DFT results

## AuLaO2 in R-3m, keeping the LaAgO2 lattice
GGA-PBE results
remark: doubtful
mean NN distance: 2.154 Å
mean distance between the gold site and the 2 closest atoms: 2.056 Å

## L1₁-ordered CuPt, under biaxial strain of +2% in the (0001) plane
BLYP results
atomic volume: 15 Å3/atom

## B2 HgMn
GGA-PBE results
atomic volume: 18 Å3/atom
lab value: volume 18.21 Å³/atom (diffraction)

## ordered MnSe0.5Te0.5 in P3m1
GGA-PBE results
remark: not the ground state; without LO-TO splitting
ω_max(Γ): 206 cm-1

## BiNdNaI in P4/mmm
GGA-PBE results
remark: doubtful: the run may have ended in a false, metastable or unconverged electronic or spin state
formation energy from the elements: -0.9 eV/atom

## wurtzite CuCl in P63mc, -2% uniaxial strain along [11-20]
PBE+D4 results
strain energy per atom: 2.306 meV per atom
tension-positive uniaxial stress: -0.722 GPa

## ordered Sn0.25Ge0.75O2 in Cmmm
HSE06@PBE results
calculated E_g^dir: 2.997 eV

## TiSnSi2O8 in I-4m2
GGA-PBEsol results
lowest Γ-point phonon frequency excluding acoustic modes (imaginary reported as negative): 138.7 cm-1
mean electronic dielectric constant ε_∞: 4.788
long-wavelength refractive index n_∞ averaged over polarisation directions: 2.188
n_e − n_o: 0.023

## ordered Sn0.5Ge0.5 in F222, under biaxial strain of -3.6% in the (100) plane
GGA-PBEsol results
maximum first-shell Sn–neighbour separation r_max: 3.154 Å
perpendicular strain ε_⊥ along the (100) normal: 3.797 %

## Ba2NbSnO6 in Pmm2
MACE-MPA-0 (machine-learned potential) results
remark: doubtful
lowest Γ-point phonon frequency excluding acoustic modes (imaginary reported as negative): 72.38 cm-1

## ScZn2CuS4 in I-42m
GGA-PBEsol results
atomic volume: 20 Å3/atom

## ordered Hf0.5Ti0.5FeH in Amm2, under biaxial strain of -0.8% in the (001) plane
GGA-PBE results
lattice parameter a: 4.161 Å
lattice constant b: 2.962 Å
lattice parameter c: 10.03 Å
density: 9.134 g/cm^3
mean NN distance: 1.862 Å
shortest Hf–X distance (X in the first shell): 2.104 Å

## ordered Mo0.75W0.25S2 in Pmm2, under biaxial strain of -0.8% in the (010) plane
PBE+D3(BJ) results
calculated E_g^dir: 1.362 eV

## LaAlO3 in P3m1
revPBE results
remark: doubtful: it relaxed to a cell whose proportions differ from the given one's by over 8%
atomic volume: 15 Å3/atom
lab value: LaAlO3 (Pm-3m): volume 11.11 Å³/atom (diffraction)

## CrNaK3Cl6 in R-3m
r²SCAN results
electronic density of states near the Fermi level (within about 0.4 eV): 0.241 states/eV per atom
spin polarisation of the electronic states near the Fermi level: 100 %
largest atomic spin magnetic moment: 3.769 μ_B

## AuSn8Sb in C222
GGA-PBEsol results
atomic volume: 27 Å3/atom